Calculated properties

[MS1] V2PdLi (P4/mmm): average volume per atom = 13.1 Å^3/atom
[DFT (PBEsol)] In₂SnS (I-42d, No. 122), +1.5% biaxial strain in the (001) plane: average volume per atom = 30.9 Å^3/atom
[r2SCAN+D3(BJ)] CBr3F3Ge (C2/m): average volume per atom = 24.5 Å^3/atom
[HSEsol] half-Heusler ErNiSb (F-43m, No. 216): average volume per atom = 20.0 Å^3/atom [measured: volume 20.55 Å³/atom (diffraction)]